First-principles data

Within vdW-DF3-opt1, BiSCl (P3m1) (on the lattice of BiSBr) is found to have a softest optical mode frequency at q = 0 (negative if unstable) of 98.48 cm⁻¹.
zinc-blende GaAs (F-43m) (+1.5% shear strain between [110] and [001]) was studied in r²SCAN, where its softest optical mode frequency at q = 0 (negative if unstable) equals 264.3 cm⁻¹.
La2GaSe (R-3m, no. 166) was studied in MACE-MPA-0 (machine-learned potential), where its softest optical mode frequency at q = 0 (negative if unstable) equals 76.45 cm⁻¹.
In experiments on unstrained Ga2Se3 (F-43m), the refractive index is 2.7 (Wemple-DiDomenico fit to the index from reflectance below the gap). In experiments on unstrained Ga2Se3 (phase not stated), the electronic permittivity is 8.9. digallium triselenide (I41md, no. 109) ((001) in-plane biaxial strain of -1.2%) was studied in r²SCAN, where its softest optical mode frequency at q = 0 (negative if unstable) equals 50.54 cm⁻¹, its mean high-frequency relative permittivity equals 5.536, its isotropically averaged refractive index n(λ → ∞) equals 2.353 and its birefringence (n_e − n_o) equals -0.058.
Within PBEsol, ordered Ga0.75Al0.25Sb (P-43m, no. 215) is found to have a softest optical mode frequency at q = 0 (negative if unstable) of 48.62 cm⁻¹, a direction-averaged lattice contribution to the thermal conductivity at 300 K of 32.22 W m⁻¹ K⁻¹ and a Tr(κ_L)/3 at 300 K with zero isotopic mass variance of 33.00 W m⁻¹ K⁻¹.
AuH4WNS4 (I-4) was studied in rVV10, where its softest optical mode frequency at q = 0 (negative if unstable) equals -180.9 cm⁻¹.
Within SevenNet-0 (machine-learned potential), Mn7Ir (I4/mmm, no. 139) is found to have a softest optical mode frequency at q = 0 (negative if unstable) of 101.8 cm⁻¹.
Within PBEsol, KPdS6Br (P312, no. 149) is found to have a softest optical mode frequency at q = 0 (negative if unstable) of -286.3 cm⁻¹.
Within r²SCAN, PdAg4Sn (C2/m, no. 12) is found to have a softest optical mode frequency at q = 0 (negative if unstable) of 68.18 cm⁻¹.
Within PBEsol, Y3Au2Ag (P4/mmm, no. 123) is found to have a softest optical mode frequency at q = 0 (negative if unstable) of 48.08 cm⁻¹, a phonon-limited basal-plane resistivity at 300 K of 24.89 micro-ohm cm, a phonon contribution to the c-axis resistivity at 300 K of 29.56 micro-ohm cm, an electron-phonon coupling strength λ of 0.492 and a mean free path l_e of conduction electrons at 300 K of 5.143 nm.
Sb3GaSe2S2Te2 (Cm, no. 8) was studied in r²SCAN+D3(BJ), where its softest optical mode frequency at q = 0 (negative if unstable) equals 36.32 cm⁻¹.
TlPbGaCl6 (P3) was studied in PBEsol, where its softest optical mode frequency at q = 0 (negative if unstable) equals 11.95 cm⁻¹, its mean high-frequency relative permittivity equals 4.147, its isotropically averaged refractive index n(λ → ∞) equals 2.036 and its birefringence (n_e − n_o) equals -0.186.
Within r²SCAN, BaCu2S2 (P-3m1, no. 164) is found to have a softest optical mode frequency at q = 0 (negative if unstable) of 56.61 cm⁻¹.
copper selenophosphate (P-43m, no. 215) was studied in r²SCAN, where its softest optical mode frequency at q = 0 (negative if unstable) equals 58.26 cm⁻¹.
Within PBEsol, MgZr3 (I4/mmm, no. 139) ((001) in-plane biaxial strain of -0.75%) is found to have a softest optical mode frequency at q = 0 (negative if unstable) of 105.7 cm⁻¹.
Within MACE-MPA-0 (machine-learned potential), Ba2Mg2As2O (I4/mmm, no. 139) is found to have a softest optical mode frequency at q = 0 (negative if unstable) of 62.18 cm⁻¹.